Computed values

Cu2ZnCdGa2S6 in P1 / DFT (r2SCAN) / formation energy per atom -0.76 eV atom⁻¹
ZrHf2Se in Cmcm / r2SCAN+SOC / formation energy per atom -0.70 eV atom⁻¹
Mo2Se3Te in C2/m, sheet, 1 layer / DFT (r2SCAN) (remark: doubtful: it includes the strain energy of another functional's geometry) / formation energy per atom -0.60 eV atom⁻¹
AgZnAsO4 in I-4 / DFT (r2SCAN) / formation energy per atom -1.22 eV atom⁻¹
Mg2Zn3Se2Te3 in R3m / DFT (r2SCAN) / formation energy per atom -0.87 eV atom⁻¹
TaNb3C2 (tantalum niobium carbide) in Pmn2_1 / hybrid DFT (HSE06) (remark: doubtful: it includes the strain energy of another functional's geometry) / formation energy per atom -0.72 eV atom⁻¹
Sn2PtS4Se2 in Cm / PET-OMat-S+D3(BJ) (machine-learned potential) (remark: doubtful: it relaxed to a cell whose proportions differ from the given one's by over 8%) / formation energy per atom -0.47 eV atom⁻¹
intermetallic MgZrPdCu in F-43m / optB88-vdW (remark: doubtful: it includes the strain energy of another functional's geometry) / formation energy per atom -0.41 eV atom⁻¹
Na6H2ClF3 in Cm / DFT-PBEsol / formation energy per atom -1.69 eV atom⁻¹
intermetallic TiRh3In2 in Cmmm / DFT-PBEsol / formation energy per atom -0.60 eV atom⁻¹
intermetallic TiCu5 in F-43m / OFR2 / formation energy per atom -0.02 eV atom⁻¹
TaNb4CN4 in I4mm / hybrid DFT (HSE06) (remark: doubtful: it includes the strain energy of another functional's geometry) / formation energy per atom -0.98 eV atom⁻¹
In2Al3P4As in Imm2 / hybrid DFT (HSE06) / formation energy per atom -0.55 eV atom⁻¹
intermetallic Pt3Cu4 in I4/mmm / r2SCAN+SOC (remark: doubtful: it includes the strain energy of another functional's geometry) / formation energy per atom -0.11 eV atom⁻¹
HgP2 (mercury phosphide) in P4_32_12 / DFT (LDA) (remark: doubtful: it includes the strain energy of another functional's geometry) / formation energy per atom 0.02 eV atom⁻¹
intermetallic TiMnIrZn in F-43m / DFT-PBEsol / formation energy per atom -0.38 eV atom⁻¹
intermetallic RuIr2Co2 in P-3m1 / DFT-PBEsol / formation energy per atom 0.04 eV atom⁻¹
Cs2In3 in I4/mmm / DFT (LDA) (remark: doubtful: it includes the strain energy of another functional's geometry) / formation energy per atom -0.23 eV atom⁻¹
Ti4Ir2Co4NiPtAl4 in I-42m / DFT (r2SCAN) / formation energy per atom -0.84 eV atom⁻¹
Ti6In6PN2 in C2/m / DFT-PBEsol / formation energy per atom -0.80 eV atom⁻¹
Cs2Pd3S4 (cesium palladium sulfide) in Fmmm / hybrid DFT (HSE06) (remark: doubtful: it includes the strain energy of another functional's geometry) / formation energy per atom -0.94 eV atom⁻¹
Ta4V5WC5 (tantalum vanadium tungsten carbide) in P3m1 / DFT-PBEsol / formation energy per atom -0.51 eV atom⁻¹
Al5Ga3P4As4 in P1 / hybrid DFT (HSE06) / formation energy per atom -0.21 eV atom⁻¹
intermetallic Fe6IrPtAl8 in I4/mmm / DFT-PBEsol / formation energy per atom -0.54 eV atom⁻¹
SrSn2Se3 in P-3m1 / hybrid DFT (HSE06) (remark: doubtful: it includes the strain energy of another functional's geometry) / formation energy per atom -0.98 eV atom⁻¹
chalcopyrite AgInTe2 / hybrid DFT (HSE06) / formation energy per atom -0.42 eV atom⁻¹; vs experiment: formation enthalpy -115 kJ/mol (at 298 K, by electromotive force measurements)
intermetallic Pd2Ag5 in C2/c / r2SCAN+SOC (remark: doubtful: it includes the strain energy of another functional's geometry) / formation energy per atom -0.06 eV atom⁻¹
Mg4ZnSTeSe3 in P1 / r2SCAN+rVV10 / formation energy per atom -1.26 eV atom⁻¹
MgCd2Se3 (magnesium cadmium selenide) in C2 / GAM (remark: doubtful: it includes the strain energy of another functional's geometry) / formation energy per atom -0.45 eV atom⁻¹
Ag4TeSe5 in I4/m / BEEF-vdW (remark: doubtful: it includes the strain energy of another functional's geometry) / formation energy per atom -0.01 eV atom⁻¹
Cs2AlH3F2 in Amm2 / DFT (LDA) (remark: doubtful: it includes the strain energy of another functional's geometry) / formation energy per atom -1.58 eV atom⁻¹
intermetallic WRu3 in I4/mmm / MACE-MPA-0 (machine-learned potential) / formation energy per atom 0.02 eV atom⁻¹